DFT results

When IrTa (#221) is calculated with DFT (PBEsol), the atomic volume is 16.0 Å³ per atom. Experimentally, IrTa (Pmma) has a volume of 15.47 Å³/atom (diffraction).
We ran PET-OMat-S (machine-learned potential) on La4Ni3PtO10 (P-1) and found that its atomic volume is 13.5 Å³ per atom.
We ran r2SCAN meta-GGA on Ga3AlN2As2 (Pm) and found that its atomic volume is 16.2 Å³ per atom.
We ran PET-OMAD-S+D3(BJ) (machine-learned potential) on Al6Te2Se3S (#156) ((0001) biaxial strain, ε = +1%) and found that its atomic volume is 24.9 Å³ per atom.
We ran DFT-LDA on AlAgPtRh (#216) (pressure: 5 GPa) and found that its atomic volume is 14.2 Å³ per atom.
When Cu2HgGeSeTe3 (Cm) is calculated with DFT (PBEsol), the atomic volume is 26.7 Å³ per atom.
We ran r²SCAN+D3(BJ) on C12H4F4At2O2 (P-1) and found that its atomic volume is 14.1 Å³ per atom.
We ran HSE06 hybrid DFT on Mg3Hg3Se5Te (P3m1) and found that its atomic volume is 28.9 Å³ per atom.
We ran rVV10 on gray As (R-3m) (+3% uniaxial strain along [11-20]) and found that its atomic volume is 23.9 Å³ per atom. As measured, unstrained As (R-3m) has a volume of 21.30 Å³/atom (4 K, diffraction).
We ran r²SCAN+rVV10 on Cr2N (#141) and found that its atomic volume is 9.3 Å³ per atom. Experiment gives Cr2N (P-31m) a volume of 9.97 Å³/atom (diffraction).
We ran DFT (PBEsol) on RuCa2O4 (#64) (pressure: 8 GPa) (remark: doubtful) and found that its atomic volume is 11.6 Å³ per atom. When RuCa2O4 (Pbca) at ambient pressure is measured, the volume is 12.69 Å³/atom (diffraction).
We ran EAM (force field) on Pd3Mo (#194) and found that its atomic volume is 15.6 Å³ per atom.
When Al8Cu3Nb (#21) (pressure: 12 GPa) is calculated with DFT (PBEsol), the atomic volume is 14.3 Å³ per atom.
When Z-phase CrNbN (ε_[110] = +1%, uniaxial) is calculated with rMS-RPBEl, the atomic volume is 11.2 Å³ per atom. In the lab, unstrained CrNbN (P4/nmm) shows a volume of 11.36 Å³/atom (diffraction).
When BiSc4Se3 (#139) is calculated with HSE06 hybrid DFT, the atomic volume is 21.9 Å³ per atom.
We ran DFT-LDA on SnNa2H5F (#107) and found that its atomic volume is 11.3 Å³ per atom.
When HgPb3Se2Te2 (Cmmm) (-1.2% biaxial strain in the (010) plane) is calculated with GFN1-xTB (tight binding), the atomic volume is 26.8 Å³ per atom.
When CoIn2 (Fddd) (at 10 GPa) is calculated with HSE12s, the atomic volume is 16.4 Å³ per atom. As measured, CoIn2 (Fddd) at ambient pressure has a volume of 18.46 Å³/atom (diffraction).
We ran r2SCAN meta-GGA on Au2MnLi (#225) and found that its atomic volume is 15.8 Å³ per atom.
When Pd7Ge (#225) is calculated with DFT (PBEsol), the atomic volume is 14.5 Å³ per atom.
When Ga3Zn (#123) (ε_[110] = +1.5%, uniaxial) is calculated with DFT (PBEsol), the atomic volume is 16.8 Å³ per atom.
When CTe2 (#72) (C2/c before relaxation) is calculated with rVV10, the atomic volume is 33.1 Å³ per atom.
We ran HSE06 hybrid DFT on GaSbAl4N2P4 (Cm) and found that its atomic volume is 17.9 Å³ per atom.
We ran PET-OMat-S (machine-learned potential) on WNb2HfC3 (#160) (pressure: 1.5 GPa) and found that its atomic volume is 12.6 Å³ per atom.